DFT results

compound, symmetry, system, method, result, measured
tetragonal ZnAu₂SiO₄, I4̄, in the Ag₂ZnSiO₄ lattice, MGGAC, density of states within about 0.2 eV of the Fermi level 0.374 states/eV per atom, -
tetragonal PtMgSrGe₂, I4̄m2, -, HSE12, density of states within about 0.2 eV of the Fermi level 0.235 states/eV per atom; shear modulus (Hill average) 50.22 GPa; Young's modulus (Hill average) 124.7 GPa; elastic constant C11 137.7 GPa; elastic constant C12 39.44 GPa; elastic constant C13 52.87 GPa, -
Co2B, I4/mcm, -, DFT-LDA, density of states within about 0.2 eV of the Fermi level 1.104 states/eV per atom; spin polarisation near the Fermi level -46.35 %; largest spin moment on one atom 0.725 μB, "ordered moment 0.76 μB (tetragonal I4/mcm, for Co, magnetization)"
trigonal Al₃GaN₃As, P3m1, (0001) in-plane biaxial strain of -1.6%, DFT (PBEsol), "density of states within about 0.2 eV of the Fermi level 0.207 states/eV per atom; mean in-plane stress, positive in tension -3.165 GPa", -
hexagonal Ti₄C₂PSe, P6̄m2, -, WC, density of states within about 0.2 eV of the Fermi level 0.419 states/eV per atom, -
tetragonal CuRu₂Y₃, P4/mmm, -, rMGGAC, density of states within about 0.2 eV of the Fermi level 0.568 states/eV per atom, -
cubic AlMn₄Nb, F4̄3m, -, r2SCAN meta-GGA, density of states within about 0.2 eV of the Fermi level 0.777 states/eV per atom; spin polarisation near the Fermi level -16.55 %; largest spin moment on one atom 3.544 μB, -
orthorhombic NbTa₂AsSb₂, Amm2, -, DFT (PBEsol), density of states within about 0.2 eV of the Fermi level 0.196 states/eV per atom; shear modulus (Hill average) 87.04 GPa; Young's modulus (Hill average) 219.2 GPa; Poisson's ratio (Hill average) 0.259; longitudinal speed of sound in a polycrystal 4.930 km/s; transverse speed of sound in a polycrystal 2.810 km/s, -
hexagonal Ni₂CoZr₃Si₃, P6̄2m, -, optB86b-vdW, density of states within about 0.2 eV of the Fermi level 0.554 states/eV per atom, -
tetragonal PdPtFeTa, I4̄m2, (001) in-plane biaxial strain of -1%, HSEsol, "density of states within about 0.2 eV of the Fermi level 0.347 states/eV per atom; spin polarisation near the Fermi level -28.92 %; largest spin moment on one atom 2.856 μB; energy relative to the unstrained cell 3.296 meV/atom; mean in-plane stress, positive in tension -3.705 GPa", -
SrPtSi3, I4mm, at 5 GPa, r²SCAN+rVV10, density of states within about 0.2 eV of the Fermi level 0.269 states/eV per atom, -
orthorhombic InPt₂Sr₂, Immm, -, rev-vdW-DF2, density of states within about 0.2 eV of the Fermi level 0.568 states/eV per atom, -
rhombohedral Al₃ZnCa₂, R3̄m, -, r²SCAN+SOC, density of states within about 0.2 eV of the Fermi level 0.499 states/eV per atom, -
tetragonal Al₂ZnCuAu₂Ti₂, P4̄m2, -, GAM, density of states within about 0.2 eV of the Fermi level 0.793 states/eV per atom, -
rhombohedral IrTa₃Zr₂, R3̄m, -, rev-vdW-DF2, density of states within about 0.2 eV of the Fermi level 0.494 states/eV per atom, -
TiWCu, P4/nmm, "+3.6% biaxial strain in the (110) plane, other dimensions held", LAK, density of states within about 0.2 eV of the Fermi level 0.505 states/eV per atom, -
Ti3ZnN, Pm-3m, -, HSE06 hybrid DFT, density of states within about 0.2 eV of the Fermi level 0.452 states/eV per atom, -
MAX-phase InZr₂N, -, "(112̄0) plane strained biaxially by +2%, remaining dimensions unchanged", vdW-DF3-opt2, density of states within about 0.2 eV of the Fermi level 0.437 states/eV per atom, -
TaPt2, Immm, -, MS2, density of states within about 0.2 eV of the Fermi level 0.513 states/eV per atom; mean Fermi velocity 6.157 10⁵ m/s, -
VCu, Pmma, -, DFT (PBEsol), "density of states within about 0.2 eV of the Fermi level 0.759 states/eV per atom; mean Fermi velocity 3.518 10⁵ m/s; Drude plasma energy (mean over directions) 4.922 eV; resistivity times mean free path, ρλ (mean over directions) 8.896 10⁻¹⁶ Ω m²", -
hexagonal titanium arsenide (TiAs), P6̄m2, "(0001) plane strained biaxially by -3%, remaining dimensions unchanged", WC, density of states within about 0.2 eV of the Fermi level 0.770 states/eV per atom; mean Fermi velocity 2.623 10⁵ m/s; spin polarisation near the Fermi level -20.37 %; largest spin moment on one atom 0.450 μB, -
tetragonal MnCuGdGe₂, I4̄m2, -, DFT (PBEsol), density of states within about 0.2 eV of the Fermi level 0.527 states/eV per atom; spin polarisation near the Fermi level -28.32 %; shear modulus (Hill average) 57.25 GPa; Young's modulus (Hill average) 145.5 GPa; elastic constant C11 172.0 GPa; elastic constant C12 55.27 GPa, -
hexagonal SnAuY, P6₃mc, -, r2SCAN meta-GGA, density of states within about 0.2 eV of the Fermi level 0.177 states/eV per atom, -
ZrNbSb, I4/mmm, -, r²SCAN+SOC, density of states within about 0.2 eV of the Fermi level 0.535 states/eV per atom, -